Crystal & Space group & System & Theory & Remark & Result & lab value \\
\hline
cubic ScMnPd4 & F-43m, No. 216 & - & PBEsol+DMFT & - & largest long-lived d-shell local moment in the paramagnetic state 4.102 μ_B; max. d-shell μ_inst 4.160 μ_B & - \\
hexagonal Hf3C2Sb & P6_3/mmc, No. 194 & - & LDA & - & density of states within about 0.4 eV of the Fermi energy 0.327 states/eV per atom & - \\
Cs2KInF4 & Cm & - & r²SCAN & - & isotropic shear modulus μ (Hill approximation) 6.18 GPa; aggregate Young's modulus Y (VRH) 16.78 GPa; Poisson's ratio ν_H in the Hill approximation 0.357; isotropic aggregate V_P 2.594 km s⁻¹; transverse wave speed c_T in a polycrystalline solid 1.223 km s⁻¹ & - \\
CrN & I4/mmm & - & r2SCAN+SOC & - & density of states within about 0.4 eV of the Fermi energy 0.178 states/eV per atom; highest spin moment of any atom 2.579 μ_B; maximum absolute local orbital moment 0.022 μ_B & CrN (orthorhombic, Pnma): ordered moment 2.4 μB (for Cr) \\
orthorhombic Ga5Sb3Se3 & Pmm2, No. 25 & - & PET-MAD-S 1.6 (machine-learned potential) & - & bulk elastic modulus 35 GPa & - \\
anti-CdI2-type tantalum hemicarbide & - & (11-20)-plane biaxial strain: +3% & GW (G0W0 from PBEsol) & doubtful & mean carrier speed at the Fermi energy 3.610 10⁵ m/s & - \\
tetragonal Ta2Ga & I4/mmm, No. 139 & with the lattice vectors of Ta2Cd & WC & - & density of states within about 0.2 eV of the Fermi energy 0.962 states/eV per atom; mean carrier speed at the Fermi energy 3.227 10⁵ m/s & - \\
tetragonal CsCuBr2 & P4/nmm, No. 129 & - & GGA-PBEsol & - & ΔH_f -1.12 eV per atom & - \\
Pu4BiP3 & Pm-3m & - & GGA-PBEsol & - & mass per unit volume 10.90 g/cm³; ⟨d_NN⟩ 2.898 angstrom; cell parameter a 5.796 angstrom; mean bond length between the P site and its 6 nearest neighbours 2.898 angstrom & - \\
rhombohedral MgSnS3 & R-3, No. 148 & - & r2SCAN+rVV10 & doubtful: it includes the strain energy of another functional's geometry & ΔH_f -1.01 eV per atom & - \\
trigonal ordered Mg0.5Zn0.5S0.875Se0.125 & P3m1, No. 156 & (10-10)-plane biaxial strain: -1.5% & HSE & - & cell parameter along the c axis 25.44 angstrom; mass per unit volume 3.218 g/cm³; ⟨d_NN⟩ 2.373 angstrom; minimum distance from Se to its nearest neighbors 2.485 angstrom; longest Se–X distance (X = first-shell neighbor) 2.545 angstrom; (10-10) out-of-plane strain 1.389 % & - \\
rhombohedral IGZO & R3m, No. 160 & +4.5% shear, axes [11-20] and [1-100] & vdW-DF-C09 & doubtful & reciprocal of the direction-averaged inverse hole effective mass 1.086 m0 & - \\
Mn2Fe3Co2Pt & C2/m & - & GGA-PBEsol & - & volume per atom 12.0 Å^3/atom & - \\
trigonal Ta2TiGe3C6 & P3m1, No. 156 & with the lattice vectors of Ta2TiSi3C6 & r²SCAN & - & ⟨d_NN⟩ 1.965 angstrom; mean bond length between the Ge site and its 4 nearest neighbours 1.954 angstrom & - \\
trigonal AlSnO3 & P-31m, No. 162 & - & SevenNet-0 (machine-learned potential) & - & elastic stiffness c44 7.34 GPa; Poisson's ratio ν_H in the Hill approximation 0.366; isotropic aggregate V_P 5.510 km s⁻¹; transverse wave speed c_T in a polycrystalline solid 2.530 km s⁻¹; θ_D from the mean sound velocity 349.8 K & - \\
tetragonal MnFe2Al & P4/mmm, No. 123 & - & PET-OMat-S (machine-learned potential) & without LO-TO splitting & highest phonon wavenumber at q = 0 (without LO–TO splitting) 371 cm^-1 & - \\
cubic AlMo3 & Fm-3m, No. 225 & - & PET-OMat-S (machine-learned potential) & - & volume per atom 15.5 Å^3/atom & - \\
monoclinic NiIr2Cu21 & P2/m, No. 10 & - & PET-OMat-S (machine-learned potential) & - & volume per atom 12.1 Å^3/atom & - \\
orthorhombic EuNi5AsP2 & Cmcm, No. 63 & - & PBE+U & - & total magnetic moment per atom 0.78 μB/atom & - \\
tetragonal Ti4MnPd3 & P4/mmm, No. 123 & - & r²SCAN & - & calculated band gap 0.00 eV & - \\
tetragonal cadmium diarsenide & I4_122, No. 98 & (100)-plane biaxial strain: -1.6% & GLLB-SC & doubtful & reciprocal of the direction-averaged inverse hole effective mass 0.217 m0 & unstrained CdAs2 (I4122): hole mass 0.346 m_e (in the basal plane, cyclotron resonance) \\
ZnHg4Se2Te3 & I-4m2 & on the lattice of CdHg4Se2Te3 & GGA-PBEsol & - & isotropic shear modulus μ (Hill approximation) 16.03 GPa; aggregate Young's modulus Y (VRH) 42.19 GPa; elastic stiffness c11 64.50 GPa; elastic stiffness c12 18.73 GPa; elastic stiffness c13 31.83 GPa; elastic stiffness c33 50.01 GPa & - \\
tetragonal Ta3Cu4 & I4/mmm, No. 139 & - & MACE-MPA-0 (machine-learned potential) & - & isotropic shear modulus μ (Hill approximation) 47.13 GPa; aggregate Young's modulus Y (VRH) 128.8 GPa; elastic stiffness c11 220.9 GPa; elastic stiffness c12 128.3 GPa; elastic stiffness c13 137.2 GPa; elastic stiffness c33 202.2 GPa & - \\
orthorhombic Hf2CN & Pmm2, No. 25 & - & LDA & doubtful: it includes the strain energy of another functional's geometry & ΔH_f -1.66 eV per atom & - \\